Calculated properties

When a sheet of Bi2Se2Te (-1% biaxial strain in its plane) is calculated with LDA (remark: without LO-TO splitting), the highest Γ-point phonon frequency is 180 cm⁻¹.
We ran SevenNet-l3i5 (machine-learned potential) on 3C-SiC (space group F-43m) (+1.5% uniaxial strain along [110]) (remark: without LO-TO splitting) and found that its highest Γ-point phonon frequency is 692 cm⁻¹. As measured, unstrained SiC (3C (zinc blende), F-43m) has a highest zone-centre phonon of 797.5 cm⁻¹ (292 K, FTIR reflectance).
When monoclinic Bi4Mg4YbEu (space group C2/m) is calculated with SevenNet-0 (machine-learned potential) (remark: without LO-TO splitting), the highest Γ-point phonon frequency is 217 cm⁻¹.
When tetragonal CdF2 (space group P42/mnm) (at 2.5 GPa) is calculated with GGA-PBEsol (remark: without LO-TO splitting), the highest Γ-point phonon frequency is 473 cm⁻¹. Measurements on CdF2 (Fm-3m) at ambient pressure find a highest zone-centre phonon of 315 cm⁻¹ (300 K, Raman scattering).
We ran Stillinger-Weber (force field) on trigonal ordered ZnS0.5Te0.5 (space group P3m1) (-0.75% biaxial strain in the (11-20) plane) (remark: without LO-TO splitting) and found that its highest Γ-point phonon frequency is 423 cm⁻¹.
We ran MACE-MPA-0 (machine-learned potential) on tetragonal PtCo2Fe3 (space group P4/mmm) (remark: without LO-TO splitting) and found that its highest Γ-point phonon frequency is 254 cm⁻¹.
We ran PET-OMAD-S (machine-learned potential) on rhombohedral SnMg4SeTe4 (space group R3m) (remark: without LO-TO splitting) and found that its highest Γ-point phonon frequency is 263 cm⁻¹.
We ran GGA-PBEsol on trigonal La2O2Se (space group P-3m1) (+0.5% biaxial strain in the (10-10) plane) (remark: without LO-TO splitting) and found that its highest Γ-point phonon frequency is 383 cm⁻¹.
When trigonal AlBN2 (space group P3m1) (+1.5% biaxial strain in the (0001) plane) is calculated with GGA-PBEsol (remark: without LO-TO splitting), the highest Γ-point phonon frequency is 1016 cm⁻¹.
When NiAs-type BiNi (space group P63/mmc) (+2% uniaxial strain along [0001], other dimensions held) is calculated with LDA (remark: without LO-TO splitting), the highest Γ-point phonon frequency is 204 cm⁻¹.
We ran r²SCAN on MgHgSeTe (space group R3m) (remark: without LO-TO splitting) and found that its highest Γ-point phonon frequency is 245 cm⁻¹.
We ran MACE-MPA-0+D3(BJ) (machine-learned potential) on trigonal ordered Hf0.6Zr0.4Se2 (space group P-3m1) (+1% biaxial strain in the (0001) plane) (remark: without LO-TO splitting) and found that its highest Γ-point phonon frequency is 226 cm⁻¹.
When trigonal Pb3S2Se (space group P-3m1) (+1.5% uniaxial strain along [0001]) is calculated with r²SCAN (remark: without LO-TO splitting), the highest Γ-point phonon frequency is 231 cm⁻¹.
When CaPbNb2O6 (space group P4/mmm) is calculated with MACE-MPA-0 (machine-learned potential) (remark: without LO-TO splitting), the highest Γ-point phonon frequency is 604 cm⁻¹.
We ran GGA-PBEsol on cubic ScMg (space group Pm-3m) (on the lattice of MgEr) (remark: without LO-TO splitting) and found that its highest Γ-point phonon frequency is 200 cm⁻¹.
We ran GGA-PBE on Cs2RbF3 (space group I4/mmm) (-1.2% biaxial strain in the (110) plane) (remark: without LO-TO splitting) and found that its highest Γ-point phonon frequency is 195 cm⁻¹.
When cubic GaP (+3% shear strain between [110] and [001]) is calculated with PET-MAD-S 1.6 (machine-learned potential) (remark: without LO-TO splitting), the highest Γ-point phonon frequency is 357 cm⁻¹. In the lab, unstrained GaP (F-43m) shows a highest zone-centre phonon of 366 cm⁻¹ (300 K, infrared reflectivity).
We ran SevenNet-l3i5 (machine-learned potential) on Os (space group P63/mmc) (+3% biaxial strain in the (11-20) plane) (remark: without LO-TO splitting) and found that its highest Γ-point phonon frequency is 169 cm⁻¹.
When monoclinic ordered SnSe0.2Te0.8 (space group C2/m) is calculated with PET-OMat-S (machine-learned potential) (remark: without LO-TO splitting), the highest Γ-point phonon frequency is 116 cm⁻¹.
We ran GGA-PBE on PbHfO3 (space group Pm-3m) (on the lattice of PbTiO3) (remark: without LO-TO splitting) and found that its highest Γ-point phonon frequency is 758 cm⁻¹.
When tetragonal ordered Hf0.2Zr0.8O2 (space group I4/m) (+1.5% biaxial strain in the (100) plane) is calculated with GGA-PBE (remark: without LO-TO splitting), the highest Γ-point phonon frequency is 626 cm⁻¹.
When α-GeTe (space group R3m) is calculated with r²SCAN (remark: without LO-TO splitting), the highest Γ-point phonon frequency is 157 cm⁻¹. Measurements on it find a highest zone-centre phonon of 122 cm⁻¹ (rhombohedral, A1 mode, Raman).
When cubic ordered Cs0.5K0.5 (space group Pm-3m) (-2% biaxial strain in the (001) plane) is calculated with GGA-PBEsol (remark: doubtful: the differences between the cells may be largely numerical noise or rounding; without LO-TO splitting), the highest Γ-point phonon frequency is 60 cm⁻¹.
We ran PET-OMat-S (machine-learned potential) on trigonal AlGaInP3 (space group P3m1) (remark: without LO-TO splitting) and found that its highest Γ-point phonon frequency is 423 cm⁻¹.